Simulation summary

When a Pd_Pt center (next to 3 Co, 3 Ir and 6 Pt) in IrCo2Pt3 (space group P-3m1) (16.7% Pd doping) is calculated with PBE, the electronic density of states near the Fermi level (within about 0.4 eV) is 1.217 states/eV per atom, the near-EF spin polarization is -35.54 %, the total magnetization of the cell is 8.556 μB and the highest spin magnetic moment among all atomic sites is 1.922 μB.

We ran PBEsol on SrCaCu2Sb2 (space group P-3m1) (remark: doubtful) and found that its electronic density of states near the Fermi level (within about 0.4 eV) is 0.123 states/eV per atom.

We ran PBEsol on TiVCo2Si2 (010) (space group P21/m) (d_slab = 7.3 Å) (remark: doubtful: it includes the strain energy of another functional's geometry) and found that its surface energy per unit area is 3.09 J m⁻².

We ran LDA on a W_Mo center in NbMoCN (space group R3m) (1/7 substitution) (remark: doubtful: it includes the strain energy of another functional's geometry) and found that its substitution energy is 0.24 eV.

When the (11-20) surface of Y2ScInN4 (space group R3m) (8.4 Å film) is calculated with LDA (remark: doubtful: it includes the strain energy of another functional's geometry), the surface energy per unit area is 2.50 J m⁻².

We ran PBEsol on a neutral Ga vacancy (site 2 of 2) in Ga2AlInO6 (space group R3) (40-atom cell, from the pure elements) and found that its E_f is 9.41 eV.

We ran PBEsol on a two-dimensional structure of Al4In2TeSe3S2 (remark: doubtful: the cell and its end members may not have kept one structure) and found that its mixing energy relative to isostructural In6TeSe3S2 and Al6TeSe3S2 sheets is -16.11 meV/atom.

We ran PBEsol on Lu2O3 (lutetium oxide) (space group R-3c) and found that its average volume per atom is 13.4 Å³ per atom. Experiment gives Lu2O3 (I213) a volume of 14.02 Å³/atom (diffraction).